First-principles data

Q: What does DFT-r2SCAN give for stannite copper zinc germanium sulfide (space group I-42m)?
A: The median ħω of optical transitions is 5.112 eV.

Task: estimate the r²SCAN+rVV10 result for Ti2PtAl3 (space group Cmmm).
Answer: computed E_g 0.00 eV

Q: What does rVV10 give for Np2Rh2In (space group P4/mbm)?
A: The density of states N(E) averaged over approximately E_F ± 0.2 eV is 1.890 states/eV per atom, the spin polarisation of the electronic states near the Fermi level is 67.43 % and the highest spin magnetic moment among all atomic sites is 3.261 Bohr magnetons.

Q: What does DFT-r2SCAN give for Sn2Cd3Te5 (space group R-3m) (in the unit cell of Sn2Ge3Te5)?
A: The density of states N(E) averaged over approximately E_F ± 0.2 eV is 0.187 states/eV per atom.

Q: What does optB88-vdW give for Pt3TeS3Se2 (space group P3m1) (remark: doubtful: it includes the strain energy of another functional's geometry)?
A: The ΔE_f is -0.37 eV per atom.

Q: What does DFT-PBEsol give for AuInTeSe (space group P4mm)?
A: The volume is 23.8 Å³ per atom.

Q: What does DFT-PBEsol give for α-tantalum hemicarbide ((11-20) biaxial strain, ε = -1.5%) (remark: doubtful)?
A: The average Fermi velocity is 4.095 10⁵ m/s.

Q: What does DD-RSH-CAM give for beta-cesium lead bromide ((001) biaxial strain, ε = +2.4%)?
A: The computed E_g is 3.38 eV.

Q: What does DFT-PBEsol give for Ruddlesden-Popper Ba2ZrO4 (space group I4/mmm) (shear strain of +3% between the [001] and [100] directions)?
A: The E(ε) − E(0) is 2.095 meV/atom and the tangential stress is 1.341 GPa.

Task: estimate the PET-OMat-S (machine-learned potential) result for TiTa2Mo (space group F-43m).
Answer: volume 17.2 Å³ per atom

Task: estimate the DFT-r2SCAN result for FeNi (space group Pmma).
Answer: magnetic moment 1.76 μ_B/atom
Experiment gives Fe0.5Ni0.5 (alloy, Fm-3m) a saturation moment per atom of 1.69 μB (experimental value quoted from Swartzendruber et al.).

Q: What does DFT-r2SCAN give for ordered Hf0.5Zr0.5Mo2O8 (space group C2) ((001) biaxial strain, ε = -0.5%)?
A: The length of lattice vector a is 11.44 Å, the unit-cell parameter b is 7.817 Å, the lattice parameter c is 7.455 Å, the ρ is 5.339 g/cm3, the average distance from each atom to its closest neighbor is 1.829 Å and the minimum distance from Hf to its nearest neighbors is 2.097 Å.

Q: What does HSE06+D3(BJ) give for Sc2Bi2Sb2Te9 (space group Cm)?
A: The computed E_g^dir is 1.166 eV.

Q: What does DFT-PBEsol give for Ca2H3Br (space group P-3m1) (+0.8% uniaxial strain along [0001])?
A: The E(ε) − E(0) is 0.234 meV/atom and the tension-positive uniaxial stress is 0.648 GPa.

Task: estimate the r²SCAN+D3(BJ) result for SiSe2 (space group Ibam) (remark: doubtful: it relaxed to a cell whose proportions differ from the given one's by over 8%).
Answer: volume 28.0 Å³ per atom
Experiment gives it a volume of 28.28 Å³/atom (diffraction).

Task: estimate the DFT-PBEsol result for K3AsP2 (space group C2/c) (uniaxial [100] strain of +1.6%).
Answer: E(ε) − E(0) 0.100 meV/atom and tension-positive uniaxial stress 0.086 GPa

Q: What does DFT-r2SCAN give for MoCo7 (space group P-6m2) (remark: doubtful)?
A: The elastic constant C13 is 136.5 GPa, the elastic constant C33 is 246.8 GPa, the elastic constant C44 is 91.52 GPa, the highest spin magnetic moment among all atomic sites is 2.022 Bohr magnetons, the Hill-averaged Poisson ratio is 0.321 and the v_L (polycrystal) is 5.794 km s⁻¹.

Q: What does DFT-r2SCAN give for Ni4Cu3In3 (space group P2/m)?
A: The density of states N(E) averaged over approximately E_F ± 0.2 eV is 0.548 states/eV per atom, the isotropic shear modulus μ (Hill approximation) is 33.65 GPa, the Hill-averaged Young's modulus is 92.58 GPa, the Hill-averaged Poisson ratio is 0.376, the v_L (polycrystal) is 4.454 km s⁻¹ and the transverse acoustic velocity v_T in polycrystalline form is 1.987 km s⁻¹.

Q: What does vdW-DF-C09 give for Zn6NAsBi2 (space group Fm-3m)?
A: The density of states N(E) averaged over approximately E_F ± 0.2 eV is 0.396 states/eV per atom.

Q: What does DFT-PBEsol give for Zn2Al2N2SO (space group Pm)?
A: The lowest zone-center optical phonon frequency (negative if imaginary) is 73.24 cm^-1.

Q: What does DFT-r2SCAN give for Ti8N (space group P42/mnm)?
A: The density of states N(E) averaged over approximately E_F ± 0.4 eV is 1.391 states/eV per atom.

Q: What does BEEF-vdW give for Fe2Co5Ni3 (space group P3m1)?
A: The magnetic moment is 1.50 μ_B/atom.

Q: What does AM05 give for Ti2MoCo (space group Fm-3m) (remark: doubtful: it includes the strain energy of another functional's geometry)?
A: The ΔE_f is -0.25 eV per atom.

Q: What does DFT-r2SCAN give for Tl2CuCl2Br2 (space group I4/mmm) ((110) biaxial strain, ε = +1%)?
A: The volume is 27.8 Å³ per atom.

Task: estimate the DFT (LDA) result for Mg2PbZnTe4 (space group Cm).
Answer: m_e* 0.33 mₑ

Task: estimate the rVV10 result for Zr2VS2Se4 (space group P3m1).
Answer: ΔE_f -1.18 eV per atom

Task: estimate the evGW0@r²SCAN result for ordered Tl2Cd0.5Hg0.5SiSe4 (space group P-42m).
Answer: computed E_g^dir 1.753 eV and median ħω of optical transitions 5.263 eV

Task: estimate the DFT-HSE06 result for Fe3Ru2Pt4Ni3 (space group P2/m) (remark: not the ground state).
Answer: magnetic moment 1.53 μ_B/atom

Q: What does DFT-r2SCAN give for Sc5Pt4Sn (space group P4/mmm) (uniaxial [100] strain of +0.8%) (remark: doubtful: the k-mesh, or the interpolation on it, may be too coarse)?
A: The lattice parameter c is 17.62 Å, the minimum distance from Sc to its nearest neighbors is 2.838 Å and the average Poisson strain is -0.330 %.

Q: What does DFT-r2SCAN give for Au4Bi3Sb (space group I4/mmm)?
A: The volume is 24.9 Å³ per atom.

Task: estimate the TPSS result for ZrMo2Se8 (space group P-3m1) (remark: doubtful: the gap is so narrow that the bands may be inverted).
Answer: m_e* 0.74 mₑ

Q: What does MACE-MPA-0 (machine-learned potential) give for TiCoGeSi (space group Pmn21)?
A: The volume is 13.5 Å³ per atom.